Simulation summary

## trigonal AlIn₂As₃(112̄0) surface [P3m1, no. 156], 6.3 Å film
HSE06@PBE results
theoretical VBM–CBM gap: 1.0 eV

## beta-PbF₂(1 1 1) surface, 13.8 Å film
PBE results
theoretical VBM–CBM gap: 4.2 eV
experimental value: bulk PbF2 (cubic, Fm-3m): band gap 5.0 eV

## monoclinic GaAlO₃ [Pm, no. 6]
PW91 results
theoretical VBM–CBM gap: 2.9 eV
experimental value: GaAlO3 (alloy, R-3c): band gap 6.45 eV (film, XPS energy-loss onset)

## rhombohedral Sc₂O₃(0001) surface [R3̄c, no. 167], 9.6 Å film
HSE06 results
theoretical VBM–CBM gap: 5.9 eV
experimental value: bulk Sc2O3 (cubic, Ia-3): band gap 6.0 eV

## monoclinic Ni₂BaAs₂ [C2/m, no. 12]
PBE results
theoretical VBM–CBM gap: 0.0 eV
experimental value: band gap 0 eV (a metal, no gap)

## Nb2RhGa [Pmmm], (110) surface, 4.6 Å film
PW91 results
theoretical VBM–CBM gap: 0.0 eV

## tetragonal NbTaMgO₆(1 0 0) surface [P4̄2₁m, no. 113], 7.1 Å film
r2SCAN results
theoretical VBM–CBM gap: 3.2 eV

## rock-salt LiCl(1 1 0) surface [Fm3̄m, no. 225], 9.1 Å film
HSE06@PBE results
theoretical VBM–CBM gap: 6.3 eV
experimental value: bulk LiCl (NaCl structure, Fm-3m): band gap 9.4 eV

## NaCl-type HfC(1 1 0) surface, 8.1 Å film
PBE results
theoretical VBM–CBM gap: 0.0 eV

## NbTa, (010) thin film, about 14 Å thick ({110} on the underlying cubic axes), with Hf for the outermost Nb
SCAN results
theoretical VBM–CBM gap: 0.0 eV

## monoclinic NbYO₄(0 0 1) surface [P2/c, no. 13], 5.3 Å film
PBE results
theoretical VBM–CBM gap: 4.1 eV
experimental value: bulk NbYO4 (monoclinic fergusonite, C2/c): band gap 4.56 eV (powder, 300 K, diffuse reflectance)

## tetragonal Ru₂GeSi [P4/mmm, no. 123]
PBE results
theoretical VBM–CBM gap: 0.0 eV
experimental value: RuSi0.5Ge0.5 (alloy, P213): band gap 0.2 eV (electrical transport)

## CrAlO2Cl2 [Pmm2]
HSE06 results
theoretical VBM–CBM gap: 3.6 eV

## orthorhombic Mn₂SeSO₈ [Amm2, no. 38]
r2SCAN results
theoretical VBM–CBM gap: 1.8 eV

## orthorhombic Al₃GaZr₄ [Pmmm, no. 47]
PBE results
theoretical VBM–CBM gap: 0.0 eV

## CuPt-ordered In₂AsSb(112̄0) surface, 4.5 Å film
HSE06 results
theoretical VBM–CBM gap: 1.9 eV
experimental value: InAs0.50Sb0.50 (alloy, zinc blende, F-43m): band gap 0.11 eV (film, 5 K, magneto-infrared transmission)

## orthorhombic Si₂N₂O(1 1 0) surface [Cmc2₁, no. 36], 18.9 Å film
PBE+D3(BJ) results
theoretical VBM–CBM gap: 3.8 eV

## GaAlB2N4 [P3m1]
HSE06@PBE results
theoretical VBM–CBM gap: 4.9 eV

## monoclinic AgP₂SbSe₆ [C2, no. 5]
HSE06@PBE results
theoretical VBM–CBM gap: 1.6 eV

## monoclinic CoFeB₂(0 1 0) surface [P2₁/m, no. 11], 6.0 Å film
PBE results
theoretical VBM–CBM gap: 0.0 eV

## rock-salt TiC(0 0 1) surface, 8.6 Å film
WC results
theoretical VBM–CBM gap: 0.0 eV

## hcp Zn [P63/mmc], (0001) surface, 7.4 Å film
WC results
theoretical VBM–CBM gap: 0.0 eV
experimental value: bulk Zn (P63/mmc): band gap 0 eV (a metal, no gap)

## tetragonal IrCoTi₂Sb₂ [P4̄m2, no. 115]
r2SCAN results
theoretical VBM–CBM gap: 1.0 eV

## orthorhombic Ga₃As₂Sb(0 1 0) surface [Imm2, no. 44], 18.5 Å film
HSE06@PBE results
theoretical VBM–CBM gap: 1.1 eV